Calculated properties

PW91 predicts that Al4 Ni3 Pt1 [R3] has a volume per atom of 13.1 Å3/atom.

DFT (PBEsol) gives Mo1 O6 W1 [P4mm] (+3% uniaxial deformation along [100]) a volume per atom of 14.0 Å3/atom.

GFN1-xTB (tight binding) predicts that normal spinel MgGa2O4 (+1% isotropic strain within the (001) plane) has a volume per atom of 11.1 Å3/atom.

MACE-MPA-0 (machine-learned potential) predicts that Cd1 Cu4 Mg3 O8 [Pm] has a volume per atom of 12.5 Å3/atom.

SevenNet-0 (machine-learned potential) predicts that Co2 Ni1 Pt1 Si4 [Pm] has a volume per atom of 12.7 Å3/atom.

DFT (PBEsol) predicts that CuInO2 [P4mm] (at 3 GPa) has a volume per atom of 11.5 Å3/atom. In the lab, CuInO2 (R-3m) at ambient pressure shows a volume of 13.60 Å³/atom (diffraction).

DFT (PBEsol) predicts that LiBiF6 [R-3] has a volume per atom of 13.6 Å3/atom. When it is measured, the volume is 13.55 Å³/atom (diffraction).

DFT (PBE) predicts that HAuO2 [Pmn21] has a volume per atom of 13.2 Å3/atom.

DFT (PBE) gives Ba1 Mn1 Sb2 [I4/mmm] (+1.5% uniaxial deformation along [110]) a volume per atom of 31.0 Å3/atom. Experiment gives unstrained Ba1 Mn1 Sb2 (I4/mmm) a volume of 31.22 Å³/atom (diffraction).

DFT (PBEsol) gives Mg3ZnO4 [Cmmm] (-1.2% biaxial strain in the (001) plane) a volume per atom of 9.3 Å3/atom.

DFT (PBEsol) predicts that HfZrH4 [P4/mmm] (remark: doubtful: the cells may differ in a second way, such as a distortion that only some of them made, so their differences needn't come from the stated change) has a volume per atom of 8.7 Å3/atom.

DFT (PBE) predicts that Sr1 Te2 [Pa-3] has a volume per atom of 41.8 Å3/atom.

DFT (PBEsol) predicts that Ga4 Se3 Te3 [C2] has a volume per atom of 27.7 Å3/atom.

CHGNet 0.3.0 (machine-learned potential) predicts that O4 Ru1 V1 [Cmmm] (+2% isotropic strain within the (001) plane) (remark: doubtful: it relaxed to a cell whose proportions differ from the given one's by over 8%) has a volume per atom of 10.8 Å3/atom.

DFT (PBEsol) predicts that Al1 Li1 O2 [P4_12_12] (+1% isotropic strain within the (001) plane) has a volume per atom of 10.6 Å3/atom. In experiments on unstrained Al1 Li1 O2 (P41212), the volume is 10.43 Å³/atom (345 K, diffraction).

DFT (PBE) gives Ge2 Pb1 Si1 [P3m1] (-3% isotropic strain within the (11-20) plane) a volume per atom of 26.5 Å3/atom.

PET-OMAD-S (machine-learned potential) gives Al1 P2 Sb1 [R3m] a volume per atom of 25.2 Å3/atom.

DFT (PBEsol) predicts that α-quartz SiO2 [P3_221] (+1.2% uniaxial deformation along [0001]) has a volume per atom of 13.0 Å3/atom. In experiments on unstrained SiO2 (P3121), the volume is 12.58 Å³/atom (diffraction).

DFT (PBE) predicts that Al2 Hg1 Te4 [I-4] has a volume per atom of 33.8 Å3/atom.

DFT (PBEsol) predicts that As2 Ba1 Co1 Pd1 [I-4m2] (remark: not the ground state) has a volume per atom of 20.5 Å3/atom.

DFT (PBE) gives C1 Pb3 [P-4m2] a volume per atom of 28.5 Å3/atom.

rigid-ion Morse (force field) predicts that Mg1 O2 Zn1 [P3m1] (+1.6% uniaxial deformation along [0001]) has a volume per atom of 11.9 Å3/atom.

PET-OMAD-S (machine-learned potential) gives Ti2N2O [Cmc21] (+1.5% uniaxial strain along [100]) a volume per atom of 16.2 Å3/atom.

DFT (PBEsol) gives cubic PbMoO3 (at 2 GPa) a volume per atom of 12.4 Å3/atom.

DFT (PBEsol) gives Co1 La2 Mn1 Si2 [P-4m2] (+2.4% uniaxial deformation along [110]) a volume per atom of 19.5 Å3/atom.

DFT-LDA gives C2 Si1 Sn1 [P-4m2] a volume per atom of 12.8 Å3/atom.

r2SCAN meta-GGA gives Ge1 Na2 S4 Sr1 [I-42m] (+1.5% uniaxial deformation along [001]) a volume per atom of 24.2 Å3/atom. In the lab, unstrained Ge1 Na2 S4 Sr1 (R3c) shows a volume of 23.15 Å³/atom (296 K, diffraction).

DFT (PBE) gives Ni1 Pt2 Ru1 [P4/mmm] (-1.2% uniaxial deformation along [110]) a volume per atom of 14.0 Å3/atom.

MACE-MPA-0+D3(BJ) (machine-learned potential) gives Ge1 O8 Si1 Zn4 [I-4] a volume per atom of 12.0 Å3/atom.

PET-MAD-S 1.6 (machine-learned potential) gives Mo1 Si2 [P6/mmm] a volume per atom of 13.5 Å3/atom. In the lab, Mo1 Si2 (I4/mmm) shows a volume of 13.42 Å³/atom (diffraction).

revPBE predicts that elpasolite Rb2KGaF6 has a volume per atom of 19.0 Å3/atom.

MACE-MPA-0 (machine-learned potential) gives fct FePt a volume per atom of 14.1 Å3/atom. Experimentally, it has a volume of 13.70 Å³/atom (diffraction).